Q: What does PET-MAD-S 1.6 (machine-learned potential) give for Ag2Ga3Al3 intermetallic (space group P-4m2, No. 115)?
A: The volume is 17 Å^3/atom.

Task: estimate the DFT (PBE) result for fluorite TiO2 (space group Fm-3m) (remark: without LO-TO splitting).
Answer: highest phonon wavenumber at q = 0 (without LO–TO splitting) 563 cm⁻¹
In experiments on TiO2 (rutile, P42/mnm), the highest zone-centre phonon is 826 cm⁻¹ (Raman-active B2g mode).

Q: What does r2SCAN meta-GGA give for the platinum nickel silicide PtNiSi2 (space group Pmc21, No. 26) (remark: without LO-TO splitting)?
A: The highest phonon wavenumber at q = 0 (without LO–TO splitting) is 410 cm⁻¹.

Task: estimate the SCAN result for Sc3In3GaN7 (space group R3m) (+1.5% biaxial strain in the (0001) plane).
Answer: hole effective mass (harmonic mean over directions) 0.492 m0

Q: What does HSEsol give for NiAs-type CrTe (space group P63/mmc) (-3% biaxial strain in the (0001) plane)?
A: The net magnetic moment μ is 2.0 μ_B/atom.
As measured, unstrained CrTe (P63/mmc) has a saturation moment per atom of 1.25 μB.

Q: What does HSE06@PBE give for CuAu-type GaInP2?
A: The calculated VBM–CBM gap is 1.5 eV.
Experimentally, GaInP2 (alloy, F-43m) has a band gap of 1.9 eV (295 K).

Q: What does DFT (PBE) give for AsHg6P (space group P-6m2, No. 187) (on the lattice of Ag6PAs)?
A: The DOS near EF (about ±0.2 eV) is 0.330 states/eV per atom.

Task: estimate the DFT (PBEsol) result for the hafnium zirconium oxide HfZrO4 (space group P-4m2, No. 115) (+2.4% shear strain between [001] and [110]) (remark: without LO-TO splitting).
Answer: highest phonon wavenumber at q = 0 (without LO–TO splitting) 657 cm⁻¹

Task: estimate the DFT (PBEsol) result for Ge5OSe4 (space group I4/mmm, No. 139) (on the lattice of Sn5OSe4).
Answer: average nearest-neighbor distance ⟨dNN⟩ 2.408 Å and mean distance between the Ge site and its first-shell neighbors 2.801 Å

Task: estimate the DFT (PBE) result for Al2As2InP (space group I-4m2, No. 119) (at 0.5 GPa).
Answer: hole effective mass (harmonic mean over directions) 0.208 m0

Task: estimate the SevenNet-0+D3(BJ) (machine-learned potential) result for Zr4N4SO (space group Cm).
Answer: volume 16 Å^3/atom

Q: What does DFT (PBEsol) give for MoWSb2 (space group P-3m1)?
A: The calculated VBM–CBM gap is 0.0 eV.

Q: What does DFT (PBE) give for InGa3B4O12 (space group R32) (-0.8% biaxial strain in the (0001) plane)?
A: The out-of-plane strain normal to (0001) is 0.638 %.

Q: What does DFT-LDA give for the magnesium zirconium titanium oxide MgZrTiO5 (space group Amm2, No. 38)?
A: The hole effective mass (harmonic mean over directions) is 2.879 m0.

Task: estimate the SevenNet-0 (machine-learned potential) result for the iron boride Fe4B3 (space group C2/c, No. 15).
Answer: volume 9 Å^3/atom

Task: estimate the optB88-vdW result for Cr2Bi intermetallic (space group I4/mmm, No. 139) (remark: doubtful: it includes the strain energy of another functional's geometry).
Answer: formation energy 0.7 eV/atom

Task: estimate the HSE06@PBE result for As2Ga2InP (space group Imm2, No. 44) (-1% biaxial strain in the (001) plane).
Answer: calculated Eg (direct) 1.107 eV

Task: estimate the r2SCAN meta-GGA result for AuInSn intermetallic (space group Amm2, No. 38) (+2% uniaxial strain along [001]).
Answer: a 4.665 Å, cell parameter along the b axis 9.254 Å, lattice parameter c 13.66 Å, ρ 9.697 g/cc, average nearest-neighbor distance ⟨dNN⟩ 2.859 Å and distance from gold to the closest atom in its first coordination shell 2.844 Å

Q: What does MACE-MPA-0 (machine-learned potential) give for a sheet of PbO (+1% biaxial strain in its plane)?
A: The softest optical mode frequency at q = 0 (negative if unstable) is 72.78 cm⁻¹.

Q: What does SevenNet-l3i5 (machine-learned potential) give for the lead mercury tin sulfide Pb4HgSnS6 (space group P-3m1, No. 164)?
A: The C11 is 51.91 GPa, the C12 is 71.48 GPa, the C13 is 45.06 GPa, the C33 is 77.71 GPa and the C44 is -16.15 GPa.

Q: What does DFT (PBEsol) give for CdZnGe4O10 (space group Amm2)?
A: The volume is 11 Å^3/atom.

Q: What does DFT (PBE) give for Mg3ScAg4 intermetallic (space group Im-3m, No. 229)?
A: The total DOS at the Fermi energy is 0.625 states/eV per atom.

Q: What does GFN1-xTB (tight binding) give for the aluminum indium phosphide Al3InP4 (space group Amm2, No. 38)?
A: The volume is 23 Å^3/atom.

Q: What does EAM (force field) give for TiW3 (space group C2/m) (+2% uniaxial strain along [010], other dimensions held)?
A: The E(ε) − E(0) is 8.151 meV atom⁻¹ and the uniaxial normal stress (compression negative) is 7.873 GPa.